DFT results

Task: estimate the PBE+D3(BJ) result for MoWS4 in P-3m1.
Answer: volume 17.3 Å³ per atom

Task: estimate the TPSS result for B2 nitinol in Pm3̄m, cubic.
Answer: volume 13.2 Å³ per atom
When TiNi (P21/m) is measured, the volume is 13.68 Å³/atom (diffraction).

Q: What does DFT-PBEsol give for Th₂CeO₆ in Immm, orthorhombic?
A: The volume is 13.9 Å³ per atom.

Q: What does DFT-PBEsol give for PbSn in Pmma?
A: The volume is 38.1 Å³ per atom.